First-principles data

When a Ru atom occupying a Rh lattice site (site 2 of 3) in InRh$_{4}$Sr$_{2}$As$_{3}$ (space group C222, No. 21) (site fraction 1/12) is calculated with GGA-PBEsol, the substitution energy is 0.3 eV.
When NiMo$_{9}$Si$_{6}$ (space group C2, No. 5) is calculated with r²SCAN, the average DOS within approximately ±0.4 eV of the Fermi level is 0.572 states/eV per atom.
We ran CAM-B3LYP on zirconium diselenide (space group P6$_{3}$mc, No. 186) and found that its theoretical largest spacing between adjacent energy levels near the Fermi level is 3.719 eV and its theoretical energy separation between the highest filled and lowest empty states is 3.719 eV. Experimentally, ZrSe2 (P-3m1) has a band gap of 1.12 eV (single crystal, optical absorption).
When the Li-Zn-Ag-Cu compound Li10ZnAgCu2 (space group C2, monoclinic) is calculated with GGA-PBEsol, the average volume per atom is 15 Å³ per atom.
We ran PET-OMat-S (machine-learned potential) on a neutral vacant Ti site (site 2 of 2) in VTi$_{2}$ZrN$_{4}$ (space group F222, No. 22) (32-atom host supercell, chemical potentials taken from the elemental phases) and found that its defect formation enthalpy ΔH$_{f}$ is 2.6 eV.
We ran r²SCAN+rVV10 on a neutral Rb interstitial in RbNiInCl6 (space group P312) (27-atom cell) and found that its net spin magnetisation per cell is 5 Bohr magnetons and its largest local spin magnetic moment μ$_{spin}$ is 1.436 Bohr magnetons.
We ran GGA-PBEsol on Al$_{4}$PtPd$_{5}$Ca$_{2}$ (space group Cmmm, No. 65) and found that its Debye characteristic temperature from elastic data is 375.4 K.
When the InTiHf$_{3}$(010) surface (space group Cmcm, No. 63) (film thickness 11.3 Å) is calculated with GGA-PBEsol, the E$_{surf}$ is 1.5 J m-2.
When Cl substituting for Se in Cu2HgSnS3Se (space group Cm) (1 in 4) is calculated with HSE, the substitution energy is 0.5 eV.
We ran r²SCAN on Ag$_{3}$RhCa$_{4}$ (space group R$\bar{3}$m, No. 166) and found that its lattice parameter a is 5.113 Å and its lattice parameter c is 24.97 Å.
We ran GGA-PBEsol on Ag$_{3}$Pd$_{4}$ (space group Immm, No. 71) and found that its average DOS within approximately ±0.4 eV of the Fermi level is 0.920 states/eV per atom, its polycrystalline shear modulus in the Voigt-Reuss-Hill approximation is 54.51 GPa, its Young's modulus E in the Hill approximation is 147.2 GPa, its ν$_{H}$ is 0.350, its longitudinal wave velocity of the polycrystalline aggregate is 4.523 km s⁻¹ and its S-wave velocity of the polycrystalline material is 2.171 km s⁻¹.
When the HgBeS$_{2}$(100) surface (space group Pna2$_{1}$, No. 33) (film thickness 12.8 Å) is calculated with HSE, the theoretical lowest direct bandgap is 2.725 eV.
We ran r²SCAN+SOC on the (100) surface of Zr2ZnAl (space group I4/mmm) (8.6 Å film) and found that its E$_{surf}$ is 1.7 J m-2.
We ran GGA-PBEsol on ordered LaHf$_{0.5}$Zr$_{0.5}$Pt (space group Ibam, No. 72) (remark: without LO-TO splitting) and found that its top zone-centre optical mode is 233 cm⁻¹.
We ran BEEF-vdW on a neutral Pt vacancy (site 1 of 4) in Pt4Cu2Al9 (space group P3m1) (45-atom cell) and found that its average DOS within approximately ±0.4 eV of the Fermi level is 0.207 states/eV per atom.
When a Ta atom occupying a Zr lattice site in barium zirconate (space group Imma, No. 74) (site fraction 1/8) is calculated with OFR2 (remark: doubtful: it includes the strain energy of another functional's geometry), the substitution energy is 2.2 eV.